{"compound": "NiV2F12", "space_group": "P-1", "method": "r2SCAN+rVV10", "volume [Å^3/atom]": 11.8}
{"compound": "Ti2MnRh2AuAlGa", "space_group": "I2_12_12_1", "method": "r2SCAN+rVV10", "volume [Å^3/atom]": 14.0}
{"compound": "TaAlCo2Cu2", "space_group": "Imm2", "method": "PET-OMat-S (machine-learned potential)", "volume [Å^3/atom]": 12.7}
{"compound": "CaCdZn2", "space_group": "P2_1/m", "method": "PBEsol", "volume [Å^3/atom]": 20.3}
{"compound": "PtPdZn4", "space_group": "C2/m", "method": "PET-MAD-S 1.6 (machine-learned potential)", "volume [Å^3/atom]": 14.1}
{"compound": "Ba3WO6", "space_group": "R-3", "method": "PET-MAD-S 1.6+D3(BJ) (machine-learned potential)", "volume [Å^3/atom]": 18.2}
{"compound": "Mg4S3Te", "space_group": "P-4m2", "method": "r2SCAN+rVV10", "volume [Å^3/atom]": 24.8}
{"compound": "Zr2TiS3Se3", "space_group": "Cm", "method": "rVV10", "volume [Å^3/atom]": 23.6}
{"compound": "NbMo3", "space_group": "Immm", "method": "r2SCAN", "volume [Å^3/atom]": 16.2}
{"compound": "HgZnSSe", "space_group": "Pm", "method": "Stillinger-Weber (force field)", "volume [Å^3/atom]": 23.8}
{"compound": "Zr4NiGe", "space_group": "I422", "method": "r2SCAN", "volume [Å^3/atom]": 19.3}
{"compound": "Zn2Ge3O8", "space_group": "C2/m", "method": "rigid-ion Morse (force field)", "volume [Å^3/atom]": 10.4, "expt.": "Zn2Ge3O8 (P4332): volume 10.65 Å³/atom (diffraction)"}